Calculated properties

## C<sub>2</sub>BiO<sub>3</sub> in C2/m, No. 12, -2.4% biaxial strain in the (100) plane, other dimensions held
HSE06+D3 results
calculated smallest direct gap: 3.756 eV
energy relative to the unstrained cell: 10.58 meV/atom
mean in-plane stress, positive in tension: -4.710 GPa

## Zn<sub>3</sub>Al<sub>2</sub>Te<sub>6</sub> in R3, No. 146
HISS results
calculated smallest direct gap: 2.837 eV

## YIn<sub>2</sub>GaN<sub>4</sub> in P-42m, No. 111, on the lattice of YScIn2N4
RS-DDH results
calculated smallest direct gap: 1.699 eV

## Rb<sub>2</sub>ThSnS<sub>4</sub> in P2/m, No. 10
r2SCAN+SOC results
calculated smallest direct gap: 1.949 eV

## ordered MgScMo<sub>0.5</sub>W<sub>0.5</sub>O<sub>4</sub> in C2/m, No. 12, at 15 GPa
DFT-r2SCAN results
remark: not the ground state
calculated smallest direct gap: 0.551 eV

## spinel titanium disulphide, -2.25% biaxial strain in the (110) plane, other dimensions held
GFN1-xTB (tight binding) results
remark: doubtful: the gap is so narrow that the bands may be crossed or inverted
calculated smallest direct gap: 0.139 eV

## Ba3SSe2 in P-3m1
PBE0 results
calculated smallest direct gap: 3.717 eV

## 8H-carborundum, at 6 GPa
r2SCAN+D4 results
calculated smallest direct gap: 3.275 eV
experiment: SiC (3C, F-43m) at ambient pressure: smallest direct gap 5.8 eV (X5v-X1c critical point transition, assigned with band calculation, reflectivity)

## Sr<sub>3</sub>PtO<sub>4</sub> in I4/mmm, No. 139, on the lattice of Ba3PtO4
DFT-HSE06 results
calculated smallest direct gap: 3.460 eV

## MgAg2SiSe4 in I-42m, +1.5% uniaxial strain along [001]
DFT-HSE06 results
calculated smallest direct gap: 1.832 eV
energy relative to the unstrained cell: 0.601 meV/atom
uniaxial stress, positive in tension: 0.513 GPa

## ordered In<sub>0.2</sub>Ga<sub>0.4</sub>Al<sub>0.4</sub>Sb in I-4m2, No. 119
DFT-HSE06 results
calculated smallest direct gap: 0.984 eV

## Sr<sub>2</sub>PtO<sub>4</sub> in Imma, No. 74
DFT-HSE06 results
calculated smallest direct gap: 2.775 eV

## BaMoO4 in Cmcm, on the lattice of SrMoO4
DFT-r2SCAN results
calculated smallest direct gap: 4.254 eV
experiment: unstrained BaMoO4 (scheelite, I41/a): optical gap 4.3 eV (powder, solid-state synthesis at 900 C, crystallite size 154 nm, UV-Vis absorption)

## ordered Mg<sub>0.25</sub>Cd<sub>0.75</sub>Te in I-42m, No. 121
DFT-HSE06 results
calculated smallest direct gap: 1.942 eV

## MgZn<sub>2</sub>S<sub>3</sub> in I-4m2, No. 119, +2.25% shear strain between [001] and [110]
evGW0@r2SCAN results
calculated smallest direct gap: 4.119 eV

## ordered Cd<sub>0.8</sub>Hg<sub>0.2</sub>Se<sub>0.2</sub>Te<sub>0.8</sub> in R3m, No. 160
r2SCANh results
calculated smallest direct gap: 0.867 eV

## ZrHf<sub>2</sub>S<sub>2</sub>Se<sub>4</sub> in C2, No. 5
DFT-HSE06 results
calculated smallest direct gap: 1.991 eV
hole mass (harmonic mean over directions): 0.594 m_e

## GeSiCSn in Cc, at 5 GPa
r2SCAN+SOC results
calculated smallest direct gap: 0.177 eV

## HfSe2 in R-3m, at 1 GPa
r2SCAN+D3(BJ) results
calculated smallest direct gap: 1.731 eV
experiment: HfSe2 (1T, P-3m1) at ambient pressure: smallest direct gap 2.02 eV (reflectivity)

## trimagnesium dinitride in R-3c, No. 167, at 4 GPa
DD-RSH-CAM results
calculated smallest direct gap: 2.751 eV
experiment: Mg3N2 (Ia-3) at ambient pressure: band gap 2.8 eV

## Cd4S3Te in R3m
DFT-HSE06 results
calculated smallest direct gap: 0.671 eV

## rocksalt cadmium monosulfide in Fm-3m, No. 225, +0.5% uniaxial strain along [110]
sX-LDA results
calculated smallest direct gap: 2.188 eV
experiment: unstrained CdS (greenockite, P63mc): band gap 2.4 eV

## YGa<sub>4</sub>BN<sub>6</sub> in P3m1, No. 156
DD-PBE0 results
calculated smallest direct gap: 2.898 eV

## ordered Sn<sub>0.5</sub>Si<sub>0.5</sub>O<sub>2</sub> in Cmmm, No. 65, +3% biaxial strain in the (010) plane, other dimensions held
DFT-HSE06 results
calculated smallest direct gap: 3.239 eV